Calculated properties

Task: estimate the PET-MAD-S 1.6 (machine-learned potential) result for CdHgSTe [P4/mmm].
Answer: average volume per atom 24.7 A^3/atom

Q: What does GGA-PBEsol give for the barium strontium ruthenium oxide BaSrRu2O6 [Imm2]?
A: The average volume per atom is 12.3 A^3/atom.

Task: estimate the GGA-PBEsol result for Ta2F [C2/m] (remark: doubtful: it relaxed to a cell whose proportions differ from the given one's by over 8%).
Answer: average volume per atom 15.7 A^3/atom

Q: What does SevenNet-l3i5 (machine-learned potential) give for the strontium lead titanium oxide SrPbTi2O6 [P4mm]?
A: The average volume per atom is 12.8 A^3/atom.

Task: estimate the r²SCAN result for nonacobalt octasulfide [Fm-3m].
Answer: average volume per atom 13.5 A^3/atom
Measurements on Co9S8 (Fm-3m) find a volume of 14.39 Å³/atom (diffraction).

Q: What does r²SCAN+rVV10 give for CoPSe3 [R-3] (at 2 GPa)?
A: The average volume per atom is 19.1 A^3/atom.

Task: estimate the SevenNet-0+D3(BJ) (machine-learned potential) result for ordered Sn0.5Si0.5O2 [C2].
Answer: average volume per atom 17.5 A^3/atom

Task: estimate the GGA-PBE result for TaSi5C6 [Pm].
Answer: average volume per atom 11.2 A^3/atom

Q: What does GGA-PBEsol give for tetragonal barium iron arsenide (biaxially strained by +3% in the (001) plane)?
A: The average volume per atom is 19.2 A^3/atom.
Experimentally, unstrained BaFe2As2 (I4/mmm) has a volume of 20.43 Å³/atom (293 K, diffraction).

Q: What does GGA-PBEsol give for ordered Zr0.5Ti0.5Si2 [F222] (biaxially strained by -0.8% in the (010) plane)?
A: The average volume per atom is 14.9 A^3/atom.

Task: estimate the PET-OMat-S (machine-learned potential) result for the Ti-W-Ru-Ni compound TiWRu3Ni3 [Pmm2] (biaxially strained by +1.5% in the (100) plane).
Answer: average volume per atom 13.3 A^3/atom

Task: estimate the SevenNet-0 (machine-learned potential) result for MgGeZn2O4 [P-42m].
Answer: average volume per atom 13.5 A^3/atom

Q: What does GGA-PBEsol give for Ga2AlSbAs2 [P3m1]?
A: The average volume per atom is 24.8 A^3/atom.

Q: What does GGA-PBEsol give for Ta4N5 [I4/m] (-1% biaxial strain in the (110) plane)?
A: The average volume per atom is 10.9 A^3/atom.

Q: What does PBE+U give for the scandium iron nickel oxide Sc2FeNiO6 [P21/c]?
A: The average volume per atom is 10.4 A^3/atom.

Q: What does r²SCAN give for CuAu-ordered Ga0.5Al0.5N?
A: The average volume per atom is 10.9 A^3/atom.

Task: estimate the SevenNet-0 (machine-learned potential) result for the chromium titanium zirconium nitride CrTiZrN3 [Imm2] (biaxially strained by +1% in the (001) plane).
Answer: average volume per atom 10.5 A^3/atom

Task: estimate the GGA-PBE result for the indium gallium arsenide InGa2As3 [Imm2] (biaxially strained by +1% in the (010) plane).
Answer: average volume per atom 26.1 A^3/atom

Task: estimate the GGA-PBE result for Hf2TiGeSi4 [Pm] (+1.2% axial strain in the [010] direction).
Answer: average volume per atom 17.0 A^3/atom

Task: estimate the GGA-PBEsol result for CdZn3SO3 [Pm] (biaxially strained by -0.75% in the (001) plane).
Answer: average volume per atom 14.6 A^3/atom

Task: estimate the PET-OMAD-S (machine-learned potential) result for the bismuth niobium telluride BiNbTe4 [Imma].
Answer: average volume per atom 32.3 A^3/atom

Task: estimate the GGA-PBE result for In2GaAlAs4 [Pm] (+1.5% biaxial strain in the (100) plane).
Answer: average volume per atom 27.1 A^3/atom

Q: What does PET-MAD-S 1.6+D3(BJ) (machine-learned potential) give for zirconium chloride [P2/c] (-1.2% axial strain in the [100] direction)?
A: The average volume per atom is 27.2 A^3/atom.
Measurements on unstrained ZrCl4 (P2/c) find a volume of 27.82 Å³/atom (diffraction).

Q: What does PET-OMAD-S (machine-learned potential) give for SrBiO2I [Cmcm] (-0.5% uniaxial strain along [100])?
A: The average volume per atom is 22.4 A^3/atom.
In experiments on unstrained SrBiO2I (Cmcm), the volume is 22.80 Å³/atom (diffraction).

Task: estimate the GGA-PBEsol result for the magnesium cadmium zinc sulfide MgCd2ZnS4 [P3m1] (+2% axial strain in the [1-100] direction).
Answer: average volume per atom 22.9 A^3/atom

Task: estimate the PBEsol+U result for the copper cadmium tin oxide Cu2CdSnO4 [C2/m] (biaxially strained by -2% in the (001) plane).
Answer: average volume per atom 13.6 A^3/atom

Q: What does PET-MAD-S 1.6+D3(BJ) (machine-learned potential) give for trigonal Te [P3121]?
A: The average volume per atom is 34.9 A^3/atom.
When it is measured, the volume is 33.77 Å³/atom (diffraction).

Task: estimate the GGA-PBEsol result for rock-salt titanium(III) nitride (biaxially strained by -0.75% in the (001) plane).
Answer: average volume per atom 9.2 A^3/atom
In the lab, unstrained TiN (Fm-3m) shows a volume of 9.51 Å³/atom (diffraction).

Task: estimate the bond-order (force field) result for Cd3SeTe2 [I-4m2] (biaxially strained by +0.8% in the (001) plane).
Answer: average volume per atom 31.9 A^3/atom

Q: What does GGA-PBE give for the titanium platinum silicide Ti4PtSi3 [Pm]?
A: The average volume per atom is 15.7 A^3/atom.

Q: What does GGA-PBEsol give for Ta3SbS10 [P4mm]?
A: The average volume per atom is 37.4 A^3/atom.

Task: estimate the GGA-PBEsol result for RuCo3Ge2Si2 [Cm] (biaxially strained by -3% in the (001) plane).
Answer: average volume per atom 12.4 A^3/atom